Within DFT-PBEsol, Hf1 Se2 Te2 W1 (space group No. 10) (remark: doubtful: it relaxed to a cell whose proportions differ from the given one's by over 8%) is found to have an atomic volume of 23.9 Å³/atom. Hf1 O6 Si2 (space group No. 21) (+3.6% shear, axes [100] and [001]) was studied in HSE06@PBE, where its calculated band gap equals 6.68 eV. B2 NiAl (space group Pm-3m) (-1.6% biaxial strain in the (111) plane) was studied in DFT-PBEsol, where its atomic volume equals 11.5 Å³/atom. In the lab, unstrained NiAl (Pm-3m) shows a volume of 11.96 Å³/atom (diffraction). AgSn2 (space group Fm-3m) was studied in PET-OMat-S (machine-learned potential), where its atomic volume equals 26.1 Å³/atom. Within DFT-r2SCAN, Ag1 Cu2 Sn1 (space group No. 160) (under 2 GPa pressure) is found to have a calculated band gap of 0.00 eV. Within LAK, Zn2Ni3O5 (space group R-3m) (spins ferromagnetic) (remark: doubtful: it includes the strain energy of another functional's geometry) is found to have a formation energy from the elements of -1.49 eV atom⁻¹. CuPt-ordered In2PAs (space group R3m) (+1% uniaxial strain along [0001]) was studied in DFT (LDA) (remark: without LO-TO splitting), where its highest Γ-point phonon frequency equals 307 cm^-1. Within RPBE, Ba2ZrTe4 (space group I4/mmm) is found to have a formation energy from the elements of -1.39 eV atom⁻¹. Al1 Br2 Pb2 Pd3 (space group No. 44) (lattice fixed to that of Pd₃AlPb₂I₂) was studied in optB88-vdW (remark: doubtful: the k-mesh, or the interpolation on it, may be too coarse), where its density of states N(E) averaged over approximately EF ± 0.2 eV equals 0.335 states/eV per atom. Within DFT-PBEsol, I2 Li4 O1 (space group No. 139) is found to have a calculated smallest direct gap of 4.414 eV. Within DFT-PBE, fcc Ni is found to have a cell parameter a of 3.519 angstrom, a mass density of 8.948 g/cm^3 and an average nearest-neighbour interatomic distance of 2.488 angstrom. In experiments on it, a = 3.51 Å (fcc, 298 K) and the density is 8.9 g/cm³ (fibre). Ba1 Ca1 O6 Sn2 (space group No. 225) was studied in SevenNet-0 (machine-learned potential) (remark: without LO-TO splitting), where its highest Γ-point phonon frequency equals 776 cm^-1. Within GFN1-xTB (tight binding), Si9 Sn1 (space group No. 44) is found to have a lowest zone-center optical phonon frequency (negative if imaginary) of 61.44 cm^-1. PbSiC2 (space group P3m1) (-2% biaxial strain in the (0001) plane) was studied in DFT (LDA), where its atomic volume equals 12.9 Å³/atom. Bi2Sb2Se3Te3 (space group Pm) was studied in PET-MAD-S 1.6+D3(BJ) (machine-learned potential), where its isotropic shear modulus μ (Hill approximation) equals 16.76 GPa, its Young's modulus (Voigt–Reuss–Hill average) equals 42.40 GPa, its Poisson's ratio (Voigt–Reuss–Hill average) equals 0.265, its longitudinal acoustic velocity (polycrystalline average) equals 2.762 km/s, its polycrystalline transverse sound velocity equals 1.561 km/s and its elastic Debye temperature θD equals 164.7 K. Al5 Rh1 (space group No. 38) (uniaxial [010] strain of +3%) was studied in vdW-DF-cx, where its calculated band gap equals 0.00 eV.